{"formula": "Fe3Al2B2", "sg": "Cmmm", "case": "(110) surface, 11.4 Å film", "xc": "optB88-vdW", "work function [eV]": 4.62}
{"formula": "hexagonal perovskite Ru₂LaBa₃O₉", "case": "Re replacing Ru, site fraction 1/4", "xc": "HLE16", "remark": "doubtful: the moment doesn't fit the electron count, so bands are partly filled on this k-mesh", "net spin moment of the cell [μB]": 7.405, "largest spin moment on one atom [μB]": 1.845}
{"formula": "MoCu₂Cl₆", "case": "neutral Cu vacancy defect in a sheet, 36-atom supercell", "xc": "r2SCAN meta-GGA", "height between the outermost atoms [Å]": 2.995, "mean outward shift of the defect site's first shell of neighbours [Å]": 0.027, "largest shift of a host atom [Å]": 0.162}
{"formula": "Ba2SrAg", "sg": "R3m", "case": "(11-20) surface, 9.0 Å film", "xc": "vdW-DF3-opt2", "density of states within about 0.2 eV of the Fermi level [states/eV per atom]": 1.438}
{"formula": "monoclinic Sn₂Pb₃Se₂Te₃", "sg": "C2/m", "xc": "HSE12", "calculated smallest direct gap [eV]": 0.622}
{"formula": "Pd4Cu3In2", "sg": "C2/m", "case": "(010) surface, 8.1 Å film", "xc": "optB88-vdW", "calculated band gap [eV]": 0.00}
{"formula": "Cs2RbGaF6", "sg": "Fm-3m", "case": "neutral Cs-on-Rb antisite, 40-atom cell", "xc": "DSH", "calculated widest gap near the Fermi level [eV]": 11.90, "calculated gap between filled and empty levels [eV]": 11.90}
{"formula": "hexagonal Sn₃Zr₅C", "sg": "P6₃/mcm", "xc": "HSE06 hybrid DFT", "density of states within about 0.4 eV of the Fermi level [states/eV per atom]": 0.449}
{"formula": "cubic AgAuScY", "sg": "F4̄3m", "case": "(110) surface, 4.9 Å slab", "xc": "r2SCAN+D3(BJ)-ATM", "surface energy [J/m²]": 1.22}
{"formula": "monoclinic CsSiTe₃", "sg": "Cc", "case": "neutral Cs vacancy defect (17-fold site), 40-atom host supercell, chemical potentials taken from the elemental phases", "xc": "HSE06 hybrid DFT", "remark": "doubtful: it includes the strain energy of another functional's geometry", "formation energy [eV]": 3.30}
{"formula": "tetragonal Al₅Ni", "sg": "P4/mmm", "case": "(110) surface, 5.9 Å slab", "xc": "DFT (PBEsol)", "remark": "doubtful", "density of states within about 0.2 eV of the Fermi level [states/eV per atom]": 0.485}
{"formula": "tetragonal Ru₅TaTi₄", "sg": "P4/mmm", "xc": "vdW-DF3-opt2", "remark": "doubtful: it includes the strain energy of another functional's geometry", "formation energy [eV per atom]": -0.68}
{"formula": "Y10Sn3As3", "sg": "P-62m", "case": "neutral H interstitial, 32-atom cell, from the pure elements", "xc": "DFT-LDA", "remark": "doubtful: it includes the strain energy of another functional's geometry", "formation energy [eV]": -1.05}
{"formula": "cubic Zn₄RhSc", "sg": "F4̄3m", "case": "neutral Sc-on-Rh antisite, 24-atom supercell", "xc": "DFT (PBEsol)", "remark": "doubtful", "net spin moment of the cell [μB]": 0.366, "largest spin moment on one atom [μB]": 0.108}
{"formula": "Mg2SeTe", "sg": "P4/mmm", "case": "(110) surface, 17.1 Å film", "xc": "HSEsol", "electron affinity [eV]": 3.97}
{"formula": "tetragonal Al₄Ir₅W", "sg": "P4/mmm", "case": "(110) surface, 4.1 Å slab", "xc": "r2SCAN meta-GGA", "calculated band gap [eV]": 0.00}
{"formula": "monoclinic Pb₅S₂I₆", "sg": "C2/m", "case": "atomically thin sheet, layer count 1", "xc": "rVV10", "ionization potential [eV]": 6.03}
{"formula": "monoclinic ordered Sr₀.₅Ca₂.₅Ga₂P₄", "sg": "C2", "xc": "DFT (PBEsol)", "formation energy [eV per atom]": -0.88}
{"formula": "cubic Fe₃As", "sg": "Pm3̄m", "case": "(111) surface, 4.1 Å slab", "xc": "r2SCAN+rVV10", "density of states within about 0.2 eV of the Fermi level [states/eV per atom]": 1.054, "largest spin moment on one atom [μB]": 3.025}
{"formula": "monoclinic AlSc₂Y₃N₆", "sg": "C2/m", "case": "neutral Y vacancy defect (site 1 of 2), 36-atom supercell", "xc": "r2SCAN+D3(BJ)-ATM", "remark": "doubtful: the moment doesn't fit the electron count, so bands are partly filled on this k-mesh", "net spin moment of the cell [μB]": 1.602, "largest spin moment on one atom [μB]": 0.313}
{"formula": "tetragonal WVTi", "sg": "P4/nmm", "case": "(100) surface, 7.7 Å slab", "xc": "r2SCAN+SOC", "density of states within about 0.2 eV of the Fermi level [states/eV per atom]": 0.950}
{"formula": "orthorhombic BeGeN₂", "sg": "Pna2₁", "case": "(010) surface, 14.8 Å slab", "xc": "HSE06 hybrid DFT", "electron affinity [eV]": 2.80}
{"formula": "trigonal Pd₂ZrO₆", "sg": "P3̄1m", "case": "(112̄0) surface, 5.1 Å slab", "xc": "HSE06 hybrid DFT", "calculated smallest direct gap [eV]": 2.076}
{"formula": "monoclinic Mo₄W₂TaTi₂", "sg": "C2/m", "case": "(100) surface, 6.4 Å slab", "xc": "rVV10", "density of states within about 0.2 eV of the Fermi level [states/eV per atom]": 1.031}
{"formula": "monoclinic GaAg₂Sr₂", "sg": "C2/c", "case": "(010) surface, 12.1 Å slab", "xc": "DFT (PBEsol)", "density of states within about 0.2 eV of the Fermi level [states/eV per atom]": 0.695}
{"formula": "monoclinic Sn₆GeSi₅", "sg": "Pm", "case": "Ga replacing Si (site 3 of 5), site fraction 1/10", "xc": "HSE06 hybrid DFT", "density of states within about 0.4 eV of the Fermi level [states/eV per atom]": 0.145}
{"formula": "monoclinic Tl₆SePo₂", "sg": "C2/m", "xc": "PET-MAD-S 1.6 (machine-learned potential)", "formation energy [eV per atom]": -0.34}
{"formula": "perovskite TiCaO₃", "sg": "Pnma", "case": "(001) surface, 8.0 Å slab", "experiment": "bulk TiCaO3 (Pnma): band gap 3.24 eV (powder, diffuse reflectance)", "xc": "HSEsol", "calculated band gap [eV]": 3.71}
{"formula": "Ruddlesden–Popper Sr3Ti2O7", "sg": "I4/mmm", "case": "W substituting for Sr (12-fold site), 1 in 12", "xc": "r2SCAN+rVV10", "remark": "doubtful: it includes the strain energy of another functional's geometry", "substitution energy [eV]": 8.95}
{"formula": "tetragonal Zn₄Cu₃Ti", "sg": "P4/mmm", "case": "Au replacing Cu (site 2 of 3), site fraction 1/12", "xc": "DFT (PBEsol)", "substitution energy [eV]": -0.44}
{"formula": "rhombohedral ordered Ta₁.₅Nb₁.₅Mo", "sg": "R3̄m", "xc": "r2SCAN+SOC", "formation energy [eV per atom]": -0.05}
{"formula": "Y3AlN", "sg": "Cmcm", "case": "neutral Y vacancy (14-fold site), 30-atom cell, from the pure elements", "xc": "r2SCAN meta-GGA", "formation energy [eV]": 2.83}